Calculated properties

formula	symmetry	functional	bulk modulus [GPa]	experimental value
KHfO<sub>3</sub>	C2/c	SevenNet-l3i5 (machine-learned potential)	40	-
SrTeO<sub>4</sub> (strontium tellurate)	P2/c	MACE-MPA-0 (machine-learned potential)	85	-
CoPd<sub>5</sub>	Cmmm	DFT-r2SCAN	177	-
Ir<sub>2</sub>BiSbSe<sub>2</sub>	P2<sub>1</sub>	PET-MAD-S 1.6 (machine-learned potential)	121	-
HfTaNb<sub>6</sub>	Amm2	DFT-HSE06	167	-
AgCuAlGaSe<sub>4</sub>	Pm	DFT-r2SCAN	64	-
Cu<sub>2</sub>HgGeSe<sub>2</sub>Te<sub>2</sub>	Fmm2	DFT-PBEsol	59	-
Pd<sub>8</sub>SbTe<sub>2</sub>	C2/m	PET-OMat-S (machine-learned potential)	119	-
NaCl-type neptunium monoantimonide	-	PET-OMat-S (machine-learned potential)	56	-
antifluorite dimagnesium silicide	-	PET-OMat-S (machine-learned potential)	61	bulk modulus = 55 GPa
Ru<sub>2</sub>Rh<sub>3</sub>Pt<sub>2</sub>	C2/m	PET-OMAD-S (machine-learned potential)	298	-
MgYPt2	Fm-3m	SevenNet-l3i5 (machine-learned potential)	121	-
Pt<sub>4</sub>AuSn	P2<sub>1</sub>/m	SevenNet-l3i5 (machine-learned potential)	187	-
Zn<sub>4</sub>HgSeTe<sub>4</sub>	P1	Stillinger-Weber (force field)	57	-
Co<sub>3</sub>NiCu<sub>2</sub>	P-6m2	EAM (force field)	147	-
Mg<sub>5</sub>Zr<sub>4</sub>	I4/mmm	DFT-HSE06	61	-
Li3TaNb2Co3Al3	Imm2	DFT-HSE06	165	-
VWTaC<sub>3</sub>	P3m1	PET-OMAD-S (machine-learned potential)	317	-
Ba2Mg4SbAsBi2	Cm	PET-OMat-S (machine-learned potential)	36	-
ZrW<sub>2</sub>O<sub>8</sub> (zirconium tungstate)	C2/c	PET-MAD-S 1.6 (machine-learned potential)	122	ZrW2O8 (P213): bulk modulus = 104.3 GPa (0 K, resonant ultrasound)
Mg<sub>5</sub>La<sub>6</sub>Ag	Cmmm	DFT-PBEsol	39	-
Ag<sub>2</sub>HgGeSeTe<sub>3</sub>	Cm	PET-MAD-S 1.6 (machine-learned potential)	43	-
FeCoNi<sub>3</sub>	Cm	DFT-PBEsol	226	-
CdSn<sub>4</sub>Te<sub>5</sub>	I4/mmm	DFT-PBEsol	48	-